According to DFT-PBEsol, La2CoGaSb in P4/mmm has a bulk modulus B0 of 69 GPa.
At the DFT-r2SCAN level, K2Na2GeO4 in C2/m (remark: doubtful) shows a hole effective mass (harmonic mean over directions) of 1.243 mₑ.
At the DFT-PBEsol level, ordered Ba0.5Ca0.5InAlTe4 in P422 shows an electron effective mass of 0.21 mₑ.
According to PET-OMat-S (machine-learned potential), Tl4Bi in P-3m1 (remark: without LO-TO splitting) has an ω_max(Γ) of 79 cm⁻¹.
At the MACE-MPA-0 (machine-learned potential) level, tetragonal diplatinum silicide (+3.6% shear strain between [110] and [001]) (remark: doubtful) shows a lowest optical phonon frequency at Γ (imaginary shown as negative) of 149.1 cm⁻¹.
At the DFT-PBEsol level, MnFeZn4 in P4/mmm (+1.6% uniaxial strain along [100], other dimensions held) shows a mean density of states in a window of roughly ±0.2 eV centred on EF of 0.497 states/eV per atom, a spin polarization P close to the Fermi level of -21.13 %, a largest local spin magnetic moment μ_spin of 2.703 Bohr magnetons, a strain energy Es of 2.258 meV/atom and a uniaxial stress σ (positive in tension) of 3.241 GPa.
According to SevenNet-l3i5 (machine-learned potential), LaAg2Sn2 in I4/mmm has a heat of formation of -0.45 eV atom⁻¹.
According to DFT-PBEsol, Ga6PSb5 in Pmm2 has a bulk modulus B0 of 54 GPa.
According to DFT-PBEsol, ordered CdS0.25Se0.75 in R3m (-2% biaxial strain in the (0001) plane) has a strain energy Es of 6.105 meV/atom and a mean in-plane normal stress in the tension-positive convention of -1.815 GPa.
According to MS2, Pb2In2O5 in P4/mmm (on the lattice of Ba2In2O5) has a theoretical Eg (direct) of 1.104 eV.
According to DFT-r2SCAN, Sn4PbGeSi2 in I-4 has a ρ of 5.601 g cm⁻³, a nearest-neighbor distance averaged over all atoms of 2.651 Å, a unit cell dimension a of 6.223 Å, a c-axis length of 12.41 Å, a mean separation ⟨d⟩ between germanium and its 4 closest neighbors of 2.683 Å and a mean separation ⟨d⟩ between lead and its 4 closest neighbors of 2.859 Å.
According to PET-OMAD-S (machine-learned potential), Bi2Ir in Fm-3m has a heat of formation of 0.02 eV atom⁻¹.
According to PET-OMat-S (machine-learned potential), LaCuSi in P-6m2 has a V/N of 21.4 Å³ per atom. Experiment gives LaCuSi (P63/mmc) a volume of 21.41 Å³/atom (diffraction).
According to DFT (LDA), 2-manganese tetraphosphide has a theoretical Eg (direct) of 0.634 eV. Measurements on MnP4 (monoclinic 8-layer (8L), C2/c) find a band gap of 0.28 eV (single crystal, thermal gap, twice the resistivity activation energy, resistivity vs temperature).
According to DFT-HSE06, B5Al3P5As3 in P3m1 has a theoretical Eg (direct) of 0.877 eV.
According to DFT-r2SCAN, NaPbCl3 in Pm has a total (electronic + ionic) dielectric constant of 12.7.